compound  space group  theory  volume [Å³/atom]  expt.
CsPSSe2  No. 71  DFT-PBEsol  31.8  -
NiAs-type TiS  -  HSEsol  14.0  volume 15.18 Å³/atom (diffraction)
rock-salt InN  No. 225  optPBE-vdW  13.2  InN (P63mc): volume 15.39 Å³/atom (diffraction)
MgHfPtZn  No. 216  revTPSS  16.5  -